Calculated properties

VSnS2Se2, sheet, -1.5% uniaxial strain in its plane, at right angles to a shortest lattice vector by PBE => net magnetic moment 0.13 μB per atom
HfZr$_{5}$N$_{6}$ (space group P-6m2, hexagonal) by PBEsol => volume 11.7 Å³ per atom
MgZn3O4 (space group Pmm2), +1.6% uniaxial strain along [100] by PBE (remark: doubtful) => hole mass (harmonic mean over directions) 0.623 m_e
HfSe$_{2}$ (hafnium diselenide), isolated sheet by PBE+D3(BJ) (remark: without LO-TO splitting) => highest zone-center phonon frequency 225 cm⁻¹
AgCrSSe (space group R3m, rhombohedral), uniaxially strained by +1.5% along [0001], zero transverse strain by LDA => largest spin moment on one atom 3.192 μB
ordered Bi$_{2}$Se$_{0.5}$S$_{0.5}$ (space group P-3m1, trigonal) by PBE+D3 (remark: doubtful: it includes the strain energy of another functional's geometry) => formation energy -0.17 eV per atom
Cs$_{3}$BiSbBr$_{9}$ (space group P3m1, trigonal), uniaxial strain ε = -1.2% along [1-100] by PET-OMAD-S (machine-learned potential) => volume 37.2 Å³ per atom
TiGeSiO$_{6}$ (space group P2, monoclinic), -2% biaxial strain parallel to (001) by PBEsol => mean electron effective mass 2.81 electron masses
Ga3AlN2As2 (space group Cmm2), -1% biaxial strain in the (001) plane by LDA => density of states within about 0.2 eV of the Fermi level 0.150 states/eV per atom
SrAl6HfO12 (space group C2), +1.5% biaxial strain in the (001) plane by PBE => mean electron effective mass 0.62 electron masses
luzonite-type Ga$_{0.75}$Al$_{0.25}$As, at a pressure of 4 GPa by PET-OMAD-S (machine-learned potential) => volume 21.6 Å³ per atom
Al$_{4}$P$_{2}$AsSb (space group Pmm2, orthorhombic) by PBE => theoretical band gap 0.59 eV
Zr2TiSnS8 (space group P2/m) by LDA => theoretical band gap 0.00 eV
NiAg3Al3 (space group Cm) by PET-OMat-S (machine-learned potential) => bulk modulus 101 GPa
V$_{5}$C$_{2}$N$_{3}$ (space group R-3m, rhombohedral), at a pressure of 8 GPa by PBEsol => density of states within about 0.2 eV of the Fermi level 0.606 states/eV per atom
wurtzite aluminum antimonide by PBEsol => elastic constant C33 110.0 GPa, elastic constant C44 22.49 GPa, Poisson's ratio (Hill average) 0.278, Vickers hardness (empirical estimate) 4.228 GPa, longitudinal speed of sound in a polycrystal 4.652 km/s, transverse speed of sound in a polycrystal 2.579 km/s [experimental value: AlSb (F-43m): Poisson's ratio 0.26 (polycrystal, 298 K), Knoop hardness 4 GPa, longitudinal speed of sound 4.85 km/s (298 K), transverse speed of sound 2.84 km/s]
PbGeO$_{2}$ (space group P4/nmm, tetragonal) by rVV10 => volume 17.9 Å³ per atom
PtSeTe (space group P3m1, trigonal) by vdW-DF-cx (remark: doubtful: it includes the strain energy of another functional's geometry) => formation energy -0.34 eV per atom
GdAuIn (space group P-62m, hexagonal), strained +4.5% in shear between [11-20] and [0001] by r²SCAN => largest spin moment on one atom 6.840 μB
cubic barium zirconate, initial space group P4mm by r²SCAN => theoretical smallest direct gap 3.970 eV [experimental value: smallest direct gap 4.89 eV (cubic perovskite, UV-visible transmittance)]
Ag3Pt (space group Pm-3m), +2.25% biaxial strain in the (001) plane by PBEsol => volume 16.3 Å³ per atom
K$_{2}$SrH$_{2}$Br$_{2}$ (space group P4/mmm, tetragonal), at a pressure of 4 GPa by r2SCAN+D3(BJ) => volume 25.9 Å³ per atom
SbInS$_{2}$Te (space group Imm2, orthorhombic), with the lattice vectors of SbGaS$_{2}$Te by PBEsol (remark: doubtful: the gap is so narrow that the bands may be crossed or inverted) => theoretical smallest direct gap 0.132 eV
Au$_{4}$NiIn$_{2}$Sn (space group Pmm2, orthorhombic) by PET-OMat-S (machine-learned potential) (remark: without LO-TO splitting) => highest zone-center phonon frequency 164 cm⁻¹
cubic zirconium nitride by WC => density of states within about 0.2 eV of the Fermi level 0.324 states/eV per atom, mean Fermi velocity 10.41 10⁵ m/s
TaNbV2Ni2 (space group Amm2) by PBE => net magnetic moment 0.00 μB per atom
Ta$_{2}$WC$_{3}$ (space group C2/m, monoclinic), uniaxial strain ε = -1.2% along [010] by PBEsol => longest distance from Ta to its first shell of neighbours 2.225 Å, mean transverse strain 0.357 %
YbMg2SbBi (space group P3m1), -2.25% uniaxial strain along [0001], other dimensions held by PBE (remark: without LO-TO splitting) => highest zone-center phonon frequency 232 cm⁻¹
MoSiC$_{2}$ (space group P6$_{3}$mc, hexagonal), +1% biaxial strain parallel to (0001) by PBE (remark: doubtful: the average over energy may be far from the value at the Fermi level itself, and can even change the other way) => density of states within about 0.2 eV of the Fermi level 0.343 states/eV per atom
ordered Sn$_{0.5}$Si$_{0.5}$O$_{2}$ (space group F-43m, cubic) by MACE-MPA-0+D3(BJ) (machine-learned potential) => lowest optical phonon at the zone centre (negative if imaginary) -138.8 cm⁻¹
ScAlO$_{3}$ (scandium aluminate) (space group R3m, rhombohedral), uniaxial strain ε = +1% along [11-20] by rev-vdW-DF2 => hole mass (harmonic mean over directions) 0.896 m_e, energy relative to the unstrained cell 0.616 meV/atom, uniaxial stress, positive in tension 2.102 GPa
SiGe$_{5}$ (space group I-4m2, tetragonal) by r²SCAN (remark: without LO-TO splitting) => highest zone-center phonon frequency 403 cm⁻¹